BaF₄Zn (Cmc2₁) was studied in r²SCAN+rVV10, where its C33 equals 89.4 GPa, its C44 equals 20.3 GPa and its C66 equals 30.7 GPa.
Within BLYP, spinel Ga₂O₄Zn is found to have a C33 of 219 GPa, a C44 of 106 GPa and a C66 of 106 GPa.
β-GaS (P6₃/mmc) was studied in PBE0, where its C33 equals 2.1 GPa, its C44 equals 0.9 GPa and its C66 equals 41.1 GPa. Measurements on GaS (P63/mmc) find a C33 of 36 GPa, a C44 of 9.8 GPa (Brillouin scattering by Polian et al.) and a C66 of 44.3 GPa (Brillouin scattering by Polian et al.).
Al₂FeO₄ (Fd-3m) was studied in optB86b-vdW, where its C33 equals 238 GPa, its C44 equals 106 GPa and its C66 equals 106 GPa. As measured, it has a C44 of 133.5 GPa (single crystal, MHz ultrasonics).
Within PBE0, CdI2-type Br₂Co is found to have a C33 of 2.2 GPa, a C44 of 0.5 GPa and a C66 of 20.0 GPa.
alpha-quartz-type GaAsO4 (P3121) was studied in HSE06+D3, where its C33 equals 101 GPa, its C44 equals 29.9 GPa and its C66 equals 17.3 GPa. Experimentally, GaAsO4 (P3121) has a C33 of 103.5 GPa (single crystal, Brillouin spectroscopy), a C44 of 30.7 GPa (single crystal, Brillouin spectroscopy) and a C66 of 19.1 GPa (by Brillouin spectroscopy, on a single crystal).
Within PBEsol, wolframite InTaO4 (P2/c) is found to have a C33 of 294 GPa, a C44 of 74.2 GPa and a C66 of 71.8 GPa.
Within r²SCAN+D4, GdVO4 (I41/amd) is found to have a C33 of 316 GPa, a C44 of 46.3 GPa and a C66 of 14.0 GPa.
Within HSE06, B2 ClTl is found to have a C33 of 41.8 GPa, a C44 of 5.9 GPa and a C66 of 5.9 GPa. Experiment gives it a C44 of 7.6 GPa (single crystal).
Within HSE06, CCr₂Ge MAX phase (P6₃/mmc) is found to have a C33 of 260 GPa, a C44 of 104 GPa and a C66 of 91.5 GPa.
AsSe₃Tl₃ (R3m) was studied in LDA, where its C33 equals 38.6 GPa, its C44 equals 8.6 GPa and its C66 equals 8.2 GPa. As measured, it has a C33 of 37.2 GPa (acoustic velocity) and a C44 of 8.15 GPa (acoustic velocity).
half-Heusler CoSbTi (F-43m) was studied in HSE06, where its C33 equals 305 GPa, its C44 equals 77.3 GPa and its C66 equals 77.3 GPa.